Q: What does DFT-r2SCAN give for InPd in C2/m, No. 12?
A: The formation energy is -0.57 eV/atom.
Experiment gives InPd (Pm-3m) a formation enthalpy of -122.8 kJ/mol (powder, 320 K, liquid-tin solution calorimetry).

Task: estimate the RPA@r2SCAN result for MoV2Ti in Fm-3m, No. 225.
Answer: formation energy -0.02 eV/atom

Task: estimate the DFT (LDA) result for Al2AuPd6 in Fmmm, No. 69 (remark: doubtful: it includes the strain energy of another functional's geometry).
Answer: formation energy -0.56 eV/atom

Task: estimate the r2SCAN+rVV10 result for Sn2FeMn3F12 in C2, No. 5.
Answer: formation energy -2.60 eV/atom